PBEsol gives CaCuAgSi2 (I-4m2) (remark: without LO-TO splitting) a highest zone-center phonon frequency of 441 cm⁻¹.
optB86b-vdW gives zinc-blende GaSb (F-43m) (+2% biaxial strain in the (001) plane) an energy relative to the unstrained cell of 5.265 meV/atom and a mean in-plane stress, positive in tension of 1.435 GPa.
MACE-MPA-0 (machine-learned potential) predicts that beta-B2O3 has a volume of 7.6 Å³ per atom. Measurements on B2O3 (P3121) find a volume of 9.05 Å³/atom (diffraction).
r²SCAN predicts that In6WO12 (R-3) (+1.5% biaxial strain in the (0001) plane) has a strain normal to the (0001) plane of -1.260 %.
LDA gives MgCd2ZnO4 (No. 6) a calculated band gap of 0.59 eV.
PBEsol predicts that NbZrN (P4/nmm) (on the lattice of NbMoN) (remark: doubtful) has a Drude plasma energy (along c) of 3.449 eV.
PBEsol gives K2VI3F (No. 71) a calculated band gap of 0.00 eV.
r²SCAN predicts that CsMg4Sb3 (P4/mmm) (at 2 GPa) has a volume of 30.1 Å³ per atom.
PBEsol gives CuAl3P2Te2 (No. 115) a lowest optical phonon at the zone centre (negative if imaginary) of 50.03 cm⁻¹.
LDA gives Sr2TlInCl6 (R3) (remark: doubtful: it includes the strain energy of another functional's geometry) a formation energy of -1.94 eV per atom.
r²SCAN gives PdCo2InSb (No. 156) an elastic constant C33 of 240.6 GPa, an elastic constant C44 of 53.16 GPa, a Poisson's ratio (Hill average) of 0.324, a longitudinal speed of sound in a polycrystal of 4.770 km/s, a transverse speed of sound in a polycrystal of 2.434 km/s and an elastic Debye temperature of 321.2 K.
r²SCAN gives Mn2CoGa (F-43m) (+1.6% biaxial strain in the (111) plane) a density of states within about 0.2 eV of the Fermi level of 0.339 states/eV per atom, a mean Fermi velocity of 5.261 10⁵ m/s, a spin polarisation near the Fermi level of 28.00 %, a largest spin moment on one atom of 3.691 μB, an energy relative to the unstrained cell of 6.713 meV/atom and a mean in-plane stress, positive in tension of 5.135 GPa.